| Compound | Space group | System | Functional | Calculated band-gap energy [eV] | lab value |
|---|---|---|---|---|---|
| rhombohedral perovskite AlLaO3 | - | -1% biaxial strain in the (10-10) plane | r2SCAN meta-GGA | 4.12 | unstrained AlLaO3 (R-3c): band gap 5.6 eV (single crystal, optical measurement) |
| ordered In0.75Ga0.25As0.75Sb0.25 | Amm2 | on the lattice of In3GaP3Sb | r2SCAN meta-GGA | 0.46 | - |
| Ge2Mo5Ti | P-4m2 | - | HSE06 hybrid DFT | 0.00 | - |
| Nb3WCN2 | Imm2 | - | revTPSS | 0.00 | - |
| monoclinic Y2O3 | C2/m | +1.5% biaxial strain in the (010) plane | HSE06 hybrid DFT | 5.53 | unstrained Y2O3 (cubic, Ia-3): band gap 5.6 eV |
| Nb2WMo | P4/mmm | - | HSE06 hybrid DFT | 0.00 | - |
| PdTe2 | P-3m1 | +2.25% shear strain between [0001] and [1-100] | GW (G₀W₀@PBE) | 0.00 | unstrained PdTe2 (C6, P-3m1): band gap 0 eV (a metal, no gap) |
| Ti2Sn2S5Se3 | P3m1 | at 2 GPa | HSE12 | 0.91 | - |
| CLa2Pb2Ru2 | C2/m | - | HSE06 hybrid DFT | 0.00 | - |
| Cl2F3ISi | Cmce | at 2 GPa | r2SCAN+D4+SOC | 2.39 | - |
| GeO8Zr3 | I-42m | at 3 GPa | HSE06 hybrid DFT | 5.79 | - |
| chalcopyrite MgSiP2 | I-42d | -3% uniaxial strain along [110] | B1WC | 2.17 | unstrained MgSiP2 (chalcopyrite, I-42d): band gap 2.34 eV (UV-vis-NIR transmittance) |
| GaUZn | P6_3/mmc | - | r2SCAN meta-GGA | 0.00 | - |
| CNb2 | P-3m1 | +2.25% biaxial strain in the (10-10) plane | HSE06 hybrid DFT | 0.00 | unstrained NbC0.5 (alloy, orthorhombic): band gap 0 eV (a metal, no gap) |
| C4H12Si | Pnma | at 4 GPa | DD-PBE0 | 9.75 | - |
| CdCo2SnZn2 | Amm2 | - | r2SCAN meta-GGA | 0.00 | - |